Simulation summary

La2PtPd2 (100) surface in Immm, No. 71, 12.4 Å film / HSEsol / calculated bandgap energy: 0.00 eV
LaSO (110) surface in Cmce, No. 64, 5.4 Å film / HSE06@PBE / calculated bandgap energy: 3.24 eV [lab value: bulk LaSO (Cmce): band gap = 2.56 eV (powder, diffuse reflectance)]
Cu7Zn2 (10-10) surface in P-62m, No. 189, 12.0 Å film / r²SCAN / calculated bandgap energy: 0.00 eV
Y2PdAuAl4 in Amm2, (010) surface, 6.5 Å film / GGA-PBEsol / calculated bandgap energy: 0.00 eV
Cd2HgO3 in R-3m, (11-20) surface, 3.4 Å film / vdW-DF2 / calculated bandgap energy: 0.93 eV
Ag9Cu in P4/mmm, (110) surface, 8.1 Å film / HSE06 / calculated bandgap energy: 0.00 eV
HfVZrCrN4 in Pmm2, No. 25 / HSE06 / calculated bandgap energy: 0.00 eV
ordered Ga0.125Al0.875Sb0.5As0.5 in Pmm2, No. 25 / rSCAN / calculated bandgap energy: 0.97 eV
Cu2Al5 in I4/mmm, No. 139 / r²SCAN / calculated bandgap energy: 0.00 eV
MnRhCoZn (110) surface in F-43m, No. 216, 6.1 Å film / HSE06 / calculated bandgap energy: 0.00 eV
Nb4W3Mo2 (10-10) surface in P-3m1, No. 164, 11.7 Å film / r2SCAN+SOC / calculated bandgap energy: 0.00 eV
Cs2ZnSnTe4 (100) surface in I-42m, No. 121, 4.5 Å film / HSE12s+SOC / calculated bandgap energy: 2.17 eV